Calculated properties

We ran HSE06 on tetragonal Ba2HfPbO6 in P4/mmm, no. 123 and found that its calculated lowest direct band-gap energy E_dir is 3.142 eV. We ran PBE0@PBE on an ultrathin sheet of gallium telluride and found that its calculated lowest direct band-gap energy E_dir is 2.970 eV. When an ultrathin sheet of AsNbS4 is calculated with PBE (remark: doubtful: the gap is so narrow that the bands may be crossed or inverted), the calculated lowest direct band-gap energy E_dir is 0.680 eV. We ran LDA on orthorhombic HInO2 in Pmn21, no. 31 and found that its calculated lowest direct band-gap energy E_dir is 1.843 eV. When HInO2 (Pmn21) is measured, the optical gap is 3.7 eV (at an unstated temperature, by diffuse reflectance, on a powder). We ran GW (G0W0@PBE) on monoclinic yttrium niobate in P21, no. 4 (-0.8% biaxial strain in the (100) plane) and found that its calculated lowest direct band-gap energy E_dir is 4.132 eV. In experiments on unstrained YNbO4 (monoclinic fergusonite, C2/c), the band gap is 4.55 eV (powder, UV-vis diffuse reflectance). When trigonal Cu2GaScO4 in P-3m1, no. 164 (on the lattice of Cu2GaAlO4) is calculated with AM05, the calculated lowest direct band-gap energy E_dir is 1.924 eV. We ran PBEsol on rhombohedral GaBAsSb in R3m, no. 160 and found that its calculated lowest direct band-gap energy E_dir is 0.699 eV. We ran LDA on trigonal Mo2Se3Te in P3m1, no. 156 (-3% biaxial strain in the (0001) plane, other dimensions held) and found that its calculated lowest direct band-gap energy E_dir is 1.021 eV. Experiment gives Mo2Se3Te (alloy, P63/mmc) an optical gap of 1.42 eV (1 layer, photoluminescence peak). When tetragonal Ba2BiNbO6 in I4/m, no. 87 is calculated with HSE06@PBE, the calculated lowest direct band-gap energy E_dir is 3.556 eV. In experiments on Ba2BiNbO6 (double perovskite, R-3), the smallest direct gap is 3.24 eV (film, UV-vis transmission and reflection). When trigonal Ga3P2As in P3m1, no. 156 (at 2 GPa) is calculated with HSE06@PBE, the calculated lowest direct band-gap energy E_dir is 2.237 eV. When rhombohedral aluminum oxide in R3m, no. 160 (-2.4% uniaxial strain along [0001]) is calculated with PBE+D4, the calculated lowest direct band-gap energy E_dir is 4.190 eV. Experiment gives unstrained Al2O3 (sapphire, R-3c) a band gap of 9.0 eV (300 K). When half-Heusler ScAuSn is calculated with PBE (remark: doubtful: the gap is so narrow that the bands may be crossed or inverted), the calculated lowest direct band-gap energy E_dir is 1.266 eV. We ran HSE06 on rhombohedral ScGa2AlO6 in R3, no. 146 (on the lattice of ScIn2AlO6) and found that its calculated lowest direct band-gap energy E_dir is 4.479 eV. When trigonal silicon carbide in P3m1, no. 156 is calculated with GW (G0W0@PBEsol), the calculated lowest direct band-gap energy E_dir is 3.806 eV. As measured, SiC (3C, F-43m) has a smallest direct gap of 5.8 eV (X5v-X1c critical point transition, assigned with band calculation, reflectivity). We ran rSCAN on pyrite-type magnesium ditelluride (+0.75% biaxial strain in the (111) plane) and found that its calculated lowest direct band-gap energy E_dir is 1.353 eV. We ran r2SCAN on cubic Si5Ge3 in P-43m, no. 215 (-1.5% uniaxial strain along [110]) and found that its calculated lowest direct band-gap energy E_dir is 0.550 eV. We ran r2SCAN on monoclinic InGa3Al2N6 in Cm, no. 8 and found that its calculated lowest direct band-gap energy E_dir is 2.076 eV. We ran PBE on MgZnHf2O6 in R3 and found that its calculated lowest direct band-gap energy E_dir is 4.876 eV. When t-hafnia (-1% biaxial strain in the (001) plane) is calculated with GW (G0W0@PBE), the calculated lowest direct band-gap energy E_dir is 6.160 eV. As measured, unstrained HfO2 (phase not stated) has a smallest direct gap of 5.9 eV. We ran GW (G0W0@PBE) on fluorite zirconium dioxide (at 3 GPa) and found that its calculated lowest direct band-gap energy E_dir is 5.088 eV. In experiments on ZrO2 (monoclinic, P21/c) at ambient pressure, the smallest direct gap is 5.3 eV (electron energy loss spectroscopy). We ran GW (G0W0@PBE) on orthorhombic SnSiO4 in Cmmm, no. 65 and found that its calculated lowest direct band-gap energy E_dir is 4.166 eV. We ran PBEsol on cubic LiSr2ReO6 in Fm-3m, no. 225 (on the lattice of LiBa2ReO6) and found that its calculated lowest direct band-gap energy E_dir is 1.887 eV. When orthorhombic aluminum tantalate in Cmc21, no. 36 (-1.5% biaxial strain in the (001) plane) is calculated with PBEsol, the calculated lowest direct band-gap energy E_dir is 3.616 eV. We ran LDA on tetragonal MgZnO2 in P4/mmm, no. 123 (-1.5% uniaxial strain along [100]) and found that its calculated lowest direct band-gap energy E_dir is 2.848 eV. When MgZnO2 (alloy, P63mc) is measured, the band gap is 4.5 eV (film).